DFT results

With GGA-PBEsol, we obtain for Sr3ReH7 (P63/mmc) ([0001] axis strained uniaxially by -3%) an energy relative to the unstrained structure of 4.571 meV per atom and a tension-positive uniaxial stress of -3.033 GPa.

Calculations on cubic Co3O4 (+4.5% biaxial (001) strain at constant perpendicular cell length) with GGA-PBE (remark: doubtful; without LO-TO splitting) yield a highest-frequency Γ mode without LO–TO splitting of 513 1/cm. Experimentally, unstrained Co3O4 (spinel, Fd-3m) has a highest zone-centre phonon of 691 cm⁻¹ (312 K, A1g, Raman-active modes only).

Calculations on D022 NbAl3 with PET-OMat-S (machine-learned potential) yield a volume per atom of 16.0 Å^3/atom.

With PW91, we obtain for Zr2CrB2 (P4/mbm) (remark: not the ground state) an electronic density of states near the Fermi level (within about 0.2 eV) of 0.720 states/eV per atom, a spin polarisation near the Fermi level of -47.19 % and a maximum local spin moment of 1.493 μB.

With DFT-LDA, we obtain for Sc3InO6 (Pc) a computed E_g^dir of 3.700 eV.

Calculations on Nb3MoS7Se (P3m1) ((0001) plane strained biaxially by +0.5%) with DFT-LDA (remark: doubtful) yield an electronic density of states near the Fermi level (within about 0.4 eV) of 0.540 states/eV per atom.

With MS2, we obtain for MgAg2SiSe4 (I-4) (in the unit cell of MgAg2SiS4) a CBM effective mass of 0.18 mₑ.

With GGA-PBEsol, we obtain for La2TaNbO8 (P2) ([001] axis strained uniaxially by -1%) a maximum first-shell bond length around niobium of 2.222 Å and a mean strain normal to the load axis of 0.354 %.

With Stillinger-Weber (force field), we obtain for 4H-CdTe (remark: without LO-TO splitting) a highest-frequency Γ mode without LO–TO splitting of 204 1/cm. In experiments on CdTe (F-43m), the highest zone-centre phonon is 141 cm⁻¹ (Raman scattering).

With GGA-PBEsol, we obtain for Hf2SnO6 (P-3m1) a density ρ of 9.773 g/cm³, an average nearest-neighbor distance of 2.179 Å, a unit cell dimension a of 3.541 Å, a c lattice constant of 8.945 Å and a mean bond length between the Sn site and its 8 nearest neighbours of 2.200 Å.

With GGA-PBEsol, we obtain for InGaAl4Sb6 (P3m1) (+1.6% biaxial strain in the (0001) plane) (remark: doubtful: the gap is so narrow that the bands may be crossed or inverted) a computed bandgap of 0.04 eV.

Calculations on Mg2TiB6 (Cmmm) with PET-OMat-S (machine-learned potential) yield a formation energy of -0.40 eV per atom.

With GGA-PBEsol, we obtain for NaAgO (F-43m) a lowest zone-center optical phonon frequency (negative if imaginary) of 115.7 1/cm.

Calculations on Li2MgMn3O8 (R-3m) (-2.4% biaxial (0001) strain at constant perpendicular cell length) with GGA-PBE yield a maximum local spin moment of 2.756 μB, an energy relative to the unstrained structure of 13.32 meV per atom and a mean in-plane stress (negative in compression) of -8.698 GPa. As measured, unstrained Li2MgMn3O8 (cation-ordered cubic spinel, P4332) has an ordered moment of 3 μB (powder, for Mn, 1.8 K, SQUID magnetisation isotherm up to 7 T).

With MACE-MPA-0 (machine-learned potential), we obtain for PtCd2 (Fm-3m) a longitudinal sound velocity v_l (polycrystalline) of 3.028 km s⁻¹, a polycrystalline transverse sound velocity of 1.168 km s⁻¹ and a Debye temperature from elastic constants of 140.1 K.

With HSE06@PBE, we obtain for a sheet of WSSe (-0.5% equibiaxial in-plane strain) a computed bandgap of 2.25 eV.

With r²SCAN, we obtain for α2-Ti3Ga ([11-20] axis strained uniaxially by -0.75%) a computed bandgap of 0.00 eV.

With PBE+D3(BJ), we obtain for InTe (C2/m) a density ρ of 6.596 g/cm³, an average nearest-neighbor distance of 2.880 Å, a unit cell dimension a of 12.39 Å, a lattice parameter b of 4.454 Å, a c lattice constant of 4.712 Å and a cell angle beta (conventional cell) of 110.2 °. In experiments on InTe (I4/mcm), the density is 6.29 g/cm³ (298 K).

With CHGNet 0.3.0 (machine-learned potential), we obtain for NaLaZn2Cd2P4 (Pm) ([010] axis strained uniaxially by +2%) an energy relative to the unstrained structure of 1.229 meV per atom and a tension-positive uniaxial stress of 0.880 GPa.

With GGA-PBE, we obtain for AgAuSb (P4/nmm) (remark: doubtful: it includes the strain energy of another functional's geometry) a formation energy of 0.12 eV per atom.

With HSE, we obtain for Rb2BiNbO6 (Fm-3m) a computed bandgap of 1.44 eV.

With HSE06@PBE, we obtain for In2Ga3AlN6 (Pm) ((001) plane strained biaxially by +0.75%) a computed E_g^dir of 1.579 eV.

With GGA-PBEsol, we obtain for NiW (P4/mmm) (applied [100]–[001] shear of +3.6%) an average nearest-neighbor distance of 2.596 Å, a shortest Ni nearest-neighbour distance of 2.596 Å and a maximum first-shell bond length around nickel of 2.663 Å.

With HSE06@PBE, we obtain for rutile SnO2 (P42/mnm) a computed bandgap of 2.38 eV. When SnO2 (P42/mnm) is measured, the band gap is 3.54 eV (tetragonal, 300 K).